At the HSE level, CaPb₂Te₃ in Immm (-0.5% [010] uniaxial strain) shows a calculated band gap E_g of 1.65 eV. At the optPBE-vdW level, Zr₂WAl in P4/mmm (in the Ti₂WAl lattice) shows a calculated band gap E_g of 0.00 eV. According to GGA-PBEsol, CuVO₃ in Im3̄ (under biaxial strain of -1% in the (001) plane) has a calculated band gap E_g of 0.00 eV. According to HSE, Zr2CoGe2 in C2/m (at 15 GPa) has a calculated band gap E_g of 0.00 eV. According to PBEsol+DMFT, CoPt₆Sn in P4/mmm (under biaxial strain of +1% in the (001) plane) has a calculated band gap E_g of 0.00 eV. According to r2SCAN+D3(BJ), CuInSn₂O₆ in R3 (-4.5% [0001] uniaxial strain) has a calculated band gap E_g of 0.00 eV. At the SCAN0 level, C₁₀H₈N₆ in P2₁/c (under +3.38% shear between [100] and [010]) shows a calculated band gap E_g of 4.84 eV. At the HSE level, Mn₂SeTe in Cm shows a calculated band gap E_g of 2.44 eV. As measured, Mn2SeTe (alloy, P63mc) has a band gap of 2.7 eV (film, UV-visible optical transmission).